First-principles data

formula & symmetry & system & method & remark & result & measured \\
\hline
MgTaNbO6 & No. 113 & - & r2SCAN & - & V/N 11.4 Å³/atom & - \\
hcp elemental magnesium & - & - & PBEsol & - & average DOS within approximately ±0.2 eV of the Fermi level 0.376 states/eV per atom; mean Fermi velocity ⟨vF⟩ 9.939 10⁵ m/s & - \\
tetragonal Mn2As & P4/nmm & (001) surface, 6.3 Å film & SevenNet-l3i5 (machine-learned potential) & - & surface formation energy 0.97 J/m^2 & - \\
Ta4CN & No. 164 & substitutional zirconium impurity at the tantalum site (next to 3 C), sublattice concentration 1/16 & r2SCAN & - & average DOS within approximately ±0.4 eV of the Fermi level 0.321 states/eV per atom & - \\
Au3Ag & No. 12 & (0 1 0) slab, 8.6 Å thick film & PBEsol & - & E_vac − EF 4.89 eV & - \\
Al3P2As & No. 156 & (11-20) slab, 5.9 Å thick film & HSE06@PBE & - & calculated smallest direct gap 1.121 eV & - \\
ordered MnSe0.5Te0.5 & No. 99 & - & LDA & - & magnetic moment per atom 0.72 μ_B/atom & - \\
ordered In0.5Ga0.5Bi & No. 115 & (0 0 1) slab, 19.0 Å thick film & PET-OMat-S (machine-learned potential) & - & surface formation energy 0.17 J/m^2 & - \\
ordered Ge0.5Si0.5O2 & No. 65 & (0 1 0) slab, 12.3 Å thick film & optB88-vdW & - & IP 8.00 eV & - \\
Hf3Nb2C5 & No. 12 & substitutional nitrogen impurity at the carbon site (site 3 of 3), sublattice concentration 1/15 & PBEsol & doubtful: it relaxed to a cell whose proportions differ from the given one's by over 8% & substitutional energy -1.60 eV & - \\
chalcopyrite GaP0.5As0.5 & - & (1 1 0) slab, 9.8 Å thick film & PBE+D3 & doubtful: it includes the strain energy of another functional's geometry & surface formation energy 0.88 J/m^2 & - \\
barium hydride chloride & No. 129 & - & PBEsol & - & unit cell dimension a 4.349 Å; c 7.089 Å; calculated density 4.305 g/cm³; mean nearest-neighbour (NN) spacing 2.813 Å; smallest interatomic separation 2.628 Å & a = 4.394, c = 7.238 Å (diffraction), density 4.15 g/cm³ (PbFCl type) \\
Ga2AlP2As & P3m1 & Pb substituting for Ga (next to 1 As and 3 P), 1 in 8 & LDA & - & unit cell dimension a 3.916 Å; c 9.628 Å; mean distance between the dopant and its 4 nearest neighbours 2.657 Å; relative change in volume per atom 3.550 % & - \\
Hf2NbZr2N5 & C2/m & - & LDA & - & average DOS within approximately ±0.4 eV of the Fermi level 0.325 states/eV per atom & - \\
ordered ZnS0.75Se0.25 & No. 38 & - & LDA & - & calculated E_gap 1.94 eV & - \\
CdZnAl4O8 & No. 216 & neutral oxygen-site vacancy (next to 3 Al and 1 Zn), calculated in a cell of 28 atoms & r2SCAN & - & average nearest-neighbor outward relaxation at the defect site -0.062 Å; maximum host-atom displacement 0.444 Å & - \\
BiSi3 & Im-3m & - & r2SCAN & - & average DOS within approximately ±0.4 eV of the Fermi level 0.472 states/eV per atom; mixing enthalpy (reference states: Si and Bi, both in space group Pm-3m) 306.3 meV atom⁻¹ & - \\
rhombohedral diindium trioxide & - & (0001) slab, 9.8 Å thick film & PBE & - & surface formation energy 1.03 J/m^2 & - \\
ordered Si0.5Ge0.25Sn0.25 & No. 160 & (11-20) slab, H-capped slab of thickness 4.1 Å & PBEsol & - & EA 3.06 eV & - \\
GeBi2Te4 & - & neutral Te-on-Bi antisite in a sheet, under +1% of biaxial strain in its plane, 28-atom cell, from the pure elements & PET-OMat-S (machine-learned potential) & - & ΔEf 1.06 eV & - \\
ordered Hf0.5Ti0.5Si2 & No. 38 & substitutional gallium impurity at the silicon site (site 3 of 4), dopant: Ga, 25% & revPBE & - & average DOS within approximately ±0.4 eV of the Fermi level 0.303 states/eV per atom & - \\
Co3Si2 & No. 187 & - & LDA & - & average DOS within approximately ±0.2 eV of the Fermi level 1.021 states/eV per atom; spin polarization ratio near the Fermi energy -19.67 %; largest atomic spin magnetic moment 0.352 Bohr magnetons & - \\
YGa2AlN4 & No. 10 & - & PET-OMAD-S (machine-learned potential) & - & formation enthalpy -0.75 eV/atom & - \\
RuPd2NiGe2 & No. 129 & (1 0 0) slab, 5.5 Å thick film & LDA & - & calculated E_gap 0.00 eV & - \\
ordered Cs0.5K0.5Cl & No. 123 & - & HSE06 & - & calculated E_gap 5.87 eV & - \\
ordered AlP0.5As0.5 & No. 160 & substitutional sulfur impurity at the arsenic site, in-plane biaxial strain of +1.5%, (0001) orientation (pseudocubic {111}), 1-in-7 substitution & r²SCAN+D3(BJ) & doubtful: it includes the strain energy of another functional's geometry & substitutional energy 0.15 eV & - \\
AuGa & Pnma & (010) surface, 5.6 Å film & PBEsol & - & calculated E_gap 0.00 eV & bulk AuGa (Pnma): band gap 0 eV (a metal, no gap) \\
Hf3Ti2Ga3 & No. 193 & neutral titanium-site vacancy, calculated in a cell of 32 atoms & AM05 & doubtful: the average over energy may be far from the value at the Fermi level itself, and can even change the other way & average DOS within approximately ±0.4 eV of the Fermi level 0.934 states/eV per atom & - \\
PdPtSe4O10 & No. 2 & - & r²SCAN+rVV10 & doubtful: it includes the strain energy of another functional's geometry & formation enthalpy -0.72 eV/atom & - \\
CdCl2-type manganous chloride & - & two-dimensional crystal, 3 monolayers & PBEsol & not the ground state & calculated E_gap 1.82 eV & - \\
Re3Al & No. 63 & substitutional gallium impurity at the aluminum site, sublattice concentration 1/6 & r2SCAN & - & substitutional energy 0.32 eV & - \\
ordered Si0.5Sn0.5 & No. 8 & neutral tin-site vacancy (site 5 of 5), tin-rich, 30 atoms/cell & revPBE+D3(BJ) & - & ΔEf 0.23 eV & - \\